First-principles data

At the MACE-MPA-0 (machine-learned potential) level, SrBi<sub>2</sub>Sc<sub>2</sub>O<sub>7</sub> (R32, no. 155) (remark: without LO-TO splitting) shows an ω<sub>max</sub>(Γ) of 755 cm^-1.

According to PET-OMAD-S (machine-learned potential), Cs<sub>2</sub>K<sub>2</sub>Mg<sub>4</sub>SbAs<sub>3</sub> (I4mm, no. 107) (-1.5% biaxial strain in the (001) plane) (remark: without LO-TO splitting) has an ω<sub>max</sub>(Γ) of 310 cm^-1.

According to PET-OMat-S (machine-learned potential), CuIrSiS4 (Imma) (remark: without LO-TO splitting) has an ω<sub>max</sub>(Γ) of 441 cm^-1.

At the r2SCAN level, ZrCuGe<sub>2</sub> (P4/nmm, no. 129) (remark: without LO-TO splitting) shows an ω<sub>max</sub>(Γ) of 246 cm^-1.

According to r2SCAN, indium(I) selenide (P-3m1, no. 164) (on the lattice of In2Te) (remark: without LO-TO splitting) has an ω<sub>max</sub>(Γ) of 93 cm^-1.

At the MACE-MPA-0 (machine-learned potential) level, manganese dioxide (Pnnm, no. 58) (at 4.5 GPa) (remark: doubtful; without LO-TO splitting) shows an ω<sub>max</sub>(Γ) of 663 cm^-1. In the lab, MnO2 (lambda, delithiated spinel, Fd-3m) at ambient pressure shows a highest zone-centre phonon of 640 cm⁻¹ (powder, ex situ Raman mapping).

At the r2SCAN level, BeCd<sub>2</sub>STe<sub>2</sub> (Cm, no. 8) (remark: without LO-TO splitting) shows an ω<sub>max</sub>(Γ) of 542 cm^-1.

According to HSE06+D3, Bi<sub>2</sub>Br<sub>4</sub>ICl (Cm, no. 8) (remark: without LO-TO splitting) has an ω<sub>max</sub>(Γ) of 203 cm^-1.

At the PET-OMAD-S (machine-learned potential) level, titanium diselenide (Pbcn, no. 60) (-1.6% biaxial strain in the (001) plane) (remark: without LO-TO splitting) shows an ω<sub>max</sub>(Γ) of 313 cm^-1.

At the PET-MAD-S 1.6 (machine-learned potential) level, WZrTa<sub>2</sub>Ge<sub>2</sub> (I4mm, no. 107) (on the lattice of HfZrTa2Ge2) (remark: without LO-TO splitting) shows an ω<sub>max</sub>(Γ) of 246 cm^-1.

According to LDA, GaCl<sub>2</sub>I (C2/m, no. 12) (remark: doubtful: it relaxed to a cell whose proportions differ from the given one's by over 8%; without LO-TO splitting) has an ω<sub>max</sub>(Γ) of 412 cm^-1.

According to PBEsol, pyrophanite (manganese(II) titanate) (R-3, no. 148) (remark: without LO-TO splitting) has an ω<sub>max</sub>(Γ) of 630 cm^-1. Experiment gives it a highest zone-centre phonon of 684 cm⁻¹ (ilmenite, ceramic, 300 K, Raman spectroscopy).